Simulation summary

crystal & symmetry & system & functional & remark & result & expt. \\
\hline
Ba$_3$SrNi$_4$Si$_4$ & I4mm, No. 107 & - & r²SCAN & - & DOS near E$_F$ (about ±0.4 eV) 0.677 states/eV per atom; largest normal-mode wavenumber at the simulation cell's Brillouin-zone center 357.4 cm-1; excess enthalpy over a mechanical mixture of P4/nmm BaNiSi and P4/nmm SrNiSi 0.749 meV per atom & - \\
defect chalcopyrite CdIn$_2$Te$_4$ & - & under an applied pressure of 4 GPa & GGA-PBEsol & - & lowest zone-centre optic mode frequency (negative when imaginary) 40.88 cm-1; directionally averaged lattice thermal conductivity κ$_L$ at 300 K 2.147 W/(m K); lattice thermal conductivity κ$_⊥$ (normal to c) at 300 K 2.291 W/(m K); κ$_L$,c(300 K) 1.858 W/(m K); isotropic average of the lattice thermal conductivity tensor at 300 K in the absence of isotopic disorder 2.168 W/(m K) & CdIn2Te4 (I-4) at ambient pressure: thermal conductivity 1.2 W/(m K) (300 K) \\
Cu2TiTe3 & Imm2 & - & SevenNet-0 (machine-learned potential) & - & heat of formation -0.27 eV/atom & - \\
rhombohedral Al$_4$C$_3$ & - & +3% [11$\bar{2}$0] uniaxial strain, lateral dimensions fixed & TASK & - & calculated band gap 1.73 eV & unstrained Al4C3 (R-3m): band gap 3.0 eV (approximate value) \\
ZrAgAl$_2$ & P4/mmm, No. 123 & - & DFT-LDA & without LO-TO splitting & highest Γ-point phonon frequency 320 cm-1 & - \\
Sn$_6$S$_3$Te$_2$Se & Cm, No. 8 & - & BLYP & doubtful: it relaxed to a cell whose proportions differ from the given one's by over 8% & volume 33.2 A^3/atom & - \\
Ag3Au5 & Amm2 & - & MACE-MPA-0 (machine-learned potential) & - & volume 18.0 A^3/atom & - \\
GaAl$_5$SbAs$_5$ & P3m1, No. 156 & - & WC & - & calculated direct band gap 0.200 eV & - \\
Ca$_3$AgAl$_3$Sn$_2$ & P$\bar{6}$2m, No. 189 & - & r²SCAN & - & density 4.311 g cm⁻³; mean nearest-neighbour distance 2.913 Å; unit-cell edge length a 7.288 Å; unit-cell edge length c 4.575 Å; average distance from the Ag site to its 9 nearest neighbors 2.896 Å & - \\
Sn$_2$Ge$_3$ & C2/m, No. 12 & - & revTPSS & - & DOS near E$_F$ (about ±0.2 eV) 0.041 states/eV per atom & - \\
AgCl$_3$ & R$\bar{3}$m, No. 166 & - & rSCAN & - & heat of formation -0.32 eV/atom & - \\
Li2CuPS4 & I-4 & - & SCAN+rVV10 & - & calculated direct band gap 2.465 eV & - \\
Cs2Sb2STe2Se & P1 & - & optB86b-vdW & - & m$_e$* 0.74 m_e & - \\
BaSrCa$_2$S$_4$ & Cmmm, No. 65 & - & PET-OMAD-S+D3(BJ) (machine-learned potential) & - & heat of formation -2.28 eV/atom & - \\
LaHCl2 & P63/mmc & - & optB88-vdW & - & heat of formation -2.15 eV/atom & - \\
Rb$_2$LuAgCl$_6$ & Fm$\bar{3}$m, No. 225 & - & TM & - & volume 28.5 A^3/atom & - \\
In$_2$B$_4$As$_3$Sb$_3$ & P3m1, No. 156 & - & PET-MAD-S 1.6 (machine-learned potential) & - & heat of formation 0.19 eV/atom & - \\
Ca$_2$HfSnO$_6$ & C2/m, No. 12 & lattice fixed to that of Sr$_2$HfSnO$_6$ & GGA-PBEsol & - & low-frequency dielectric constant 54.6 & - \\
Ga$_3$AlP$_2$Sb$_2$ & R3m, No. 160 & uniaxially strained by +1.2% along [11$\bar{2}$0] & PET-OMAD-S (machine-learned potential) & - & lowest zone-centre optic mode frequency (negative when imaginary) 37.89 cm-1 & - \\
delafossite CuAlO$_2$ & R$\bar{3}$m, No. 166 & - & HSE & - & calculated band gap 3.49 eV & - \\
Ti$_3$Zn$_2$Ga & P4/mmm, No. 123 & - & GGA-PBEsol & without LO-TO splitting & highest Γ-point phonon frequency 264 cm-1 & - \\
SnGeSiO6 & P312 & -3% biaxial strain in the (0001) plane & GGA-PBEsol & - & mean biaxial stress (tension positive) -16.12 GPa & - \\
LiGaSSe & I2$_1$2$_1$2$_1$, No. 24 & - & SevenNet-0 (machine-learned potential) & - & heat of formation -0.97 eV/atom & - \\
Bi4O4TeS & Cmmm & - & OFR2 & - & heat of formation -0.98 eV/atom & - \\